Formula, Symmetry, Theory, Maximum local magnetic moment [μ_B], μ0M [T], Magnitude of the spin polarisation P at the Fermi energy [%], Energy by which FM order is favored over the best competing order [meV per magnetic atom], experiment
FeGe, P4/mmm, r2SCAN, 1.93, 0.00, 0.00, -8, "FeGe (B20, P213): saturation moment per atom 0.5 μB (bulk, field-saturated helimagnet); FeGe (B35-type hexagonal kagome (CoSn type), P6/mmm): ordered moment 1.5 μB (single crystal, for Fe, neutron scattering)"